Formula, Symmetry, System, expt., Method, Remark, Result
HfZrTi2O8, No. 25, -, -, DFT (LDA), doubtful: it includes the strain energy of another functional's geometry, ΔE_f -3.54 eV atom⁻¹
InGa3Se2S2, P3m1, at 3 GPa, -, PBE+D3(BJ), -, cell parameter a 3.690 angstrom; c 15.29 angstrom; theoretical density 5.029 g/cm3; nearest-neighbor distance averaged over all atoms 2.434 angstrom; minimum distance from Se to its nearest neighbors 2.451 angstrom; longest Se bond length in the first coordination shell 2.451 angstrom
W4FeNiB4, C2/m, -, -, DFT-r2SCAN, doubtful: it includes the strain energy of another functional's geometry, ΔE_f -0.39 eV atom⁻¹
WMoSeTe3, No. 156, "+2.4% biaxial strain in the (0001) plane, other dimensions held", -, rev-vdW-DF2, doubtful, strain-induced change in total energy 13.30 meV per atom
Ga2AlB3P6, No. 156, -, -, rev-vdW-DF2, -, DOS within ~0.4 eV of E_F 0.270 states/eV per atom
SiTe2, P-3m1, on the lattice of VTe2, -, vdW-DF-C09, without LO-TO splitting, highest Γ-point phonon frequency 282 cm^-1
GaIn3N4, No. 8, -, -, DFT-PBE, -, theoretical density 6.526 g/cm3; nearest-neighbor distance averaged over all atoms 2.075 angstrom; cell parameter a 12.82 angstrom; lattice constant b 3.487 angstrom; c 6.055 angstrom; conventional-cell β 117.9 degrees
MoWSe4, No. 164, +2.4% uniaxial strain along [11-20], -, PBE+D3(BJ), -, cell parameter a 3.287 angstrom; c 25.42 angstrom; theoretical density 8.201 g/cm3; nearest-neighbor distance averaged over all atoms 2.526 angstrom; minimum distance from Se to its nearest neighbors 2.522 angstrom; longest Se bond length in the first coordination shell 2.548 angstrom
Pb2ZrHfO6, R3m, +1.6% uniaxial strain along [0001], -, WC, -, calculated bandgap 3.01 eV
SnGe9, No. 44, -3% biaxial strain in the (100) plane, -, GFN1-xTB (tight binding), -, DOS within ~0.2 eV of E_F 0.060 states/eV per atom
ErGa2, No. 191, +1% biaxial strain in the (10-10) plane, -, DFT-PBEsol, -, calculated bandgap 0.00 eV
TaMoIn6, No. 123, -, -, SevenNet-l3i5 (machine-learned potential), -, lowest zone-center optical phonon frequency (negative if imaginary) -47.54 cm^-1
rock-salt CsCl, Fm-3m, -, "CsCl (CsCl type, Pm-3m): electronic permittivity = 2.6 (infrared reflectivity oscillator fit)", PBE+D4, -, direction-averaged optical dielectric constant 2.472
rock-salt cesium fluoride, -, at 3 GPa, -, AM05, -, calculated minimum direct energy gap 5.669 eV
CdSnO2Se, No. 123, -, -, DFT-PBEsol, -, ΔE_f -0.74 eV atom⁻¹
Pb3Ti2ZrO9, No. 123, -, -, MACE-MPA-0 (machine-learned potential), without LO-TO splitting, highest Γ-point phonon frequency 767 cm^-1
Mo2ZrN3, No. 164, -2% biaxial strain in the (0001) plane, -, DFT-PBE, -, cell parameter a 2.938 angstrom; c 16.81 angstrom; theoretical density 8.591 g/cm3; nearest-neighbor distance averaged over all atoms 2.161 angstrom; minimum distance from N to its nearest neighbors 2.109 angstrom; longest N bond length in the first coordination shell 2.328 angstrom
NbSSe, No. 187, +0.75% biaxial strain in the (0001) plane, -, PBE+D3(BJ), -, strain-induced change in total energy 1.233 meV per atom; average in-plane stress (tensile positive) 1.568 GPa
FePO4 (ferric phosphate), No. 63, -, "FePO4 (Pnma): ordered moment = 4.15 μB (for Fe, at 2 K, by neutron diffraction, on a powder)", DFT-PBEsol, -, DOS within ~0.4 eV of E_F 0.276 states/eV per atom; electron spin polarization in an energy window around E_F -19.26 %; max. atomic spin moment m_s 3.897 μ_B; total energy with respect to the P3121 structure 21.74 meV per atom
Sn3As4, No. 215, -, -, PET-OMat-S (machine-learned potential), -, Hill-averaged shear modulus G_H 20.34 GPa; modulus of elasticity (Hill average) 50.13 GPa; c11 60.17 GPa; c12 16.77 GPa; c44 19.48 GPa; Voigt-Reuss-Hill Poisson ratio ν_VRH 0.233
stannite copper cadmium tin selenide, -, -0.8% biaxial strain in the (001) plane, -, DFT-PBEsol, -, perpendicular strain ε_⊥ along the (001) normal 1.086 %
TiCoNiSi6, No. 156, -, -, SevenNet-0 (machine-learned potential), -, ΔE_f -0.40 eV atom⁻¹
GeGa2Te4, I-4m2, -, -, DFT-PBE, -, volume 27.9 Å3/atom
InBeN, No. 14, -, -, DFT-PBEsol, -, bulk modulus B_0 82 GPa
In2PAs, P-4m2, -, -, GFN1-xTB (tight binding), without LO-TO splitting, highest Γ-point phonon frequency 327 cm^-1
NiCu2, No. 225, -, -, DFT-PBE, -, Hill-averaged shear modulus G_H 9.60 GPa; modulus of elasticity (Hill average) 28.04 GPa; c11 122.6 GPa; c12 112.2 GPa; c44 14.44 GPa
AlN, F-43m, -, "AlN (wurtzite, P63mc): bulk modulus = 209.5 GPa (derived from measured elastic constants)", MACE-MPA-0 (machine-learned potential), -, bulk modulus B_0 206 GPa
Er2Co3Ga4Al5, No. 63, -, -, DFT-PBE, -, cell parameter a 12.73 angstrom; lattice constant b 7.431 angstrom; c 9.228 angstrom
CuAu-ordered InGaSb2, -, -, -, DFT-PBEsol, without LO-TO splitting, highest Γ-point phonon frequency 200 cm^-1
Ca3Ag2, No. 127, -, -, SevenNet-l3i5 (machine-learned potential), -, ΔE_f -0.30 eV atom⁻¹
NaY2Zn8In, No. 25, +1.6% uniaxial strain along [001], -, DFT-PBE, -, volume 19.6 Å3/atom
In3GaSb4, No. 8, -, -, DFT-PBEsol, -, theoretical density 5.659 g/cm3; nearest-neighbor distance averaged over all atoms 2.736 angstrom; cell parameter a 15.05 angstrom; lattice constant b 4.537 angstrom; c 7.865 angstrom; conventional-cell β 100.0 degrees